{"compound": "MoAl3", "space_group": "Fmmm", "observed": "MoAl3 (Cm): volume = 15.11 Å³/atom (diffraction)", "method": "BEEF-vdW", "V/N [Å3/atom]": 15}
{"compound": "tetragonal BSi2P", "space_group": "I-42d", "method": "PBEsol", "V/N [Å3/atom]": 15}